DFT results

CoCu (P63/mmc), uniaxial strain ∥ [1-100]: +0.8% / MEAM (force field) / energy relative to the unstrained cell 0.425 meV/atom / uniaxial stress, positive in tension 1.480 GPa
In2GaAlO6 (R3), +1% biaxial strain in the (0001) plane / r²SCAN+D4 / mean electron effective mass 0.25 m_e
CoGeNiSi (P21) / PET-OMat-S (machine-learned potential) / bulk modulus 170 GPa
Al6La (Pm-3m) / PBEsol / formation energy 0.61 eV/atom
Cd3Mg4O7 (Imm2), +1% uniaxial strain along [010] / mBJ / hole mass (harmonic mean over directions) 1.857 m_e
Heusler Ru2TiSn (Fm-3m) / r2SCAN / shear modulus (Hill average) 120.3 GPa / Young's modulus (Hill average) 307.0 GPa / elastic constant C11 393.3 GPa / elastic constant C12 146.1 GPa / elastic constant C44 118.1 GPa
BaO6Sc2Zr (P4/mmm) / PBE / mean electron effective mass 0.77 m_e
Al2GeO7Si (Cm) / PBEsol / calculated band gap 3.67 eV
B3N2P (Imm2), +0.8% uniaxial strain along [100] / GFN1-xTB (tight binding) (remark: doubtful) / hole mass (harmonic mean over directions) 0.473 m_e
TiCl2 (P-3m1) / PBE+D3(BJ) (remark: doubtful) / net magnetic moment 0.06 μB/atom
BaK2O12V4 (I-4) / PBE+U / volume 18.7 Å³/atom
HfMoO5 (C2/m), ordered Cm structure with 86% unlike-atom pairs / PBEsol / volume 14.1 Å³/atom
TiSnF8, sheet, +1% biaxial strain in its plane / PET-MAD-S 1.6 (machine-learned potential) / energy relative to the unstrained cell 2.225 meV/atom / mean in-plane stress, positive in tension 1.085 N/m
B7N4P3 (R3m), (0001) biaxial strain, ε = +1.5% / PBE / calculated band gap 0.00 eV
Al2Ga2InP5 (R3m) / GFN1-xTB (tight binding) / bulk modulus 70 GPa
Ta2Ti (Fd-3m) / MACE-MPA-0 (machine-learned potential) (remark: without LO-TO splitting) / highest zone-center phonon frequency 182 cm-1
CdMgPt4 (P-6) / PBEsol / density of states within about 0.2 eV of the Fermi level 0.462 states/eV per atom
Al2As3In (P3m1) / PBEsol+D3 / hole mass (harmonic mean over directions) 0.172 m_e
O8Si3Zr (Fmm2), uniaxially strained by -3% along [001], zero transverse strain / HSE06@PBE / calculated band gap 6.59 eV
orthorhombic perovskite strontium zirconate (Pnma) / MACE-MPA-0 (machine-learned potential) / volume 14.4 Å³/atom; vs expt.: volume 13.79 Å³/atom (diffraction)
HLaO2 (P21/m), (001) biaxial strain, ε = -4.5% / PET-MAD-S 1.6 (machine-learned potential) / volume 12.7 Å³/atom
AlCoLa2O6 (P4/mmm) / HSEsol / net magnetic moment 0.00 μB/atom
V3Mo (Fm-3m) / r2SCAN / volume 13.8 Å³/atom
Ga5AlN6 (R3), -1.6% uniaxial strain along [0001] / MACE-MPA-0 (machine-learned potential) / energy relative to the unstrained cell 3.056 meV/atom / uniaxial stress, positive in tension -5.272 GPa